DFT results

According to PBEsol, MnZn3 (R-3m) (remark: not the ground state) has a total magnetic moment per atom of 0.7 Bohr magnetons per atom. According to revTPSS, Hf2CN (R-3m) has an electronic DOS in a window of about ±0.2 eV centered on the Fermi energy of 0.221 states/eV per atom and an avg. Fermi velocity vF of 9.110 10⁵ m/s. At the PBE level, the platinum tantalum silicide Pt2TaSi (#26) shows a calculated density of 15.59 g/cm^3, an average distance from each atom to its closest neighbor of 2.531 Å, an a of 4.504 Å, a lattice parameter b of 5.050 Å, a unit cell dimension c of 5.612 Å and an average distance from the Ta site to its 8 nearest neighbors of 2.821 Å. According to r²SCAN, bcc elemental silver has an atomic volume of 17 Å^3/atom. Experimentally, Ag (Fm-3m) has a volume of 17.05 Å³/atom (293 K, diffraction).